Experiment gives Na2PtO2 (Immm) a volume of 13.71 Å³/atom (diffraction). Na2PtO2 [Immm] was studied in r2SCAN+rVV10, where its V/N equals 12.9 Å³/atom.

marcasite-type iron diphosphide was studied in r2SCAN, where its V/N equals 12.6 Å³/atom.

Experiment gives BaMg2Sb2 (P-3m1) a volume of 31.92 Å³/atom (diffraction). BaMg2Sb2 [P-3m1] was studied in r2SCAN, where its V/N equals 32.5 Å³/atom.

NiZnB [Cmcm] was studied in r2SCAN, where its V/N equals 9.9 Å³/atom.

ThOI [R-3m] was studied in r2SCAN+rVV10, where its V/N equals 26.2 Å³/atom.

Within r2SCAN, PbThO3 [Pm-3m] is found to have a V/N of 18.7 Å³/atom.

Within r2SCAN, SrHgCd [P63/mmc] is found to have a V/N of 28.9 Å³/atom.

Experimentally, MnAlF5 (Cmcm) has a volume of 12.03 Å³/atom (diffraction). Within PBE, MnAlF5 [Cmcm] is found to have a V/N of 12.6 Å³/atom.

Within r2SCAN+U, MoO(OH) [Cmc21] is found to have a V/N of 10.6 Å³/atom.

Within r2SCAN+rVV10, AgInSiS4 [I-4] is found to have a V/N of 23.6 Å³/atom.

Experimentally, PtPb4 (P4/nbm) has a volume of 26.55 Å³/atom (diffraction). Within r2SCAN, PtPb4 [P4/nbm] is found to have a V/N of 27.6 Å³/atom.

Experimentally, CsAuTe (Pmma) has a volume of 39.55 Å³/atom (diffraction). CsAuTe [Cmcm] was studied in PBE, where its V/N equals 45.9 Å³/atom.

K2Hg2NiSe4 [C2/m] was studied in r2SCAN+rVV10, where its V/N equals 29.7 Å³/atom.

Within r2SCAN, Th2Be2C [R-3m] is found to have a V/N of 18.4 Å³/atom.

Within r2SCAN, Na5CaSiP [P-6m2] is found to have a V/N of 25.4 Å³/atom.

BaFe(CO3)2 [C2/m] was studied in r2SCAN+U, where its V/N equals 12.5 Å³/atom.

Experimentally, Zr2Co (I4/mcm) has a volume of 18.62 Å³/atom (diffraction). Within PBE, Zr2Co [I4/mcm] is found to have a V/N of 18.4 Å³/atom.

Ba3UO6 [R-3] was studied in PBE, where its V/N equals 20.5 Å³/atom.

Within r2SCAN+rVV10, NaPaF6 [P42/m] is found to have a V/N of 13.6 Å³/atom.

Within r2SCAN, gamma-sodium aluminate is found to have a V/N of 12.4 Å³/atom.

When NdMg3 (Fm-3m) is measured, the volume is 25.23 Å³/atom (diffraction). Within PBE, NdMg3 [P63/mmc] is found to have a V/N of 26.3 Å³/atom.

Within r2SCAN, Th6MgAu3 [P63mc] (no spin) is found to have a V/N of 28.7 Å³/atom.

Hf6O9N2 [Cm] was studied in PBE, where its V/N equals 11.8 Å³/atom.

Within r2SCAN+rVV10, TlAuS2 [C2/c] is found to have a V/N of 25.1 Å³/atom.

CrAt3 [R-3] was studied in HSE06+D3, where its V/N equals 34.5 Å³/atom.

Within r2SCAN, CaSnN2 [I-42d] (no spin) is found to have a V/N of 15.8 Å³/atom.

Within HSE06+D3, NaYI2F2 [Pmma] is found to have a V/N of 22.2 Å³/atom.

Experimentally, Cs2AgSbCl6 (Fm-3m) has a volume of 30.32 Å³/atom (213 K, diffraction). double perovskite cesium silver antimony chloride [Fm-3m] was studied in PBE, where its V/N equals 31.9 Å³/atom.

Within r2SCAN, Li2ScTl [P4/nmm] is found to have a V/N of 20.2 Å³/atom.

Within r2SCAN, Cu2MnO4 [P21212] is found to have a V/N of 9.8 Å³/atom.

Within r2SCAN, Cs3Cr4O12 [R3] is found to have a V/N of 19.8 Å³/atom.

Within r2SCAN, Hf2Re3Ir [P63/mmc] is found to have a V/N of 16.9 Å³/atom.